When HfSiO4 (I41/amd) is measured, the volume is 10.73 Å³/atom (diffraction). r2SCAN gives HfSiO$_{4}$ (C2/m) an average volume per atom of 12.0 Å^3/atom.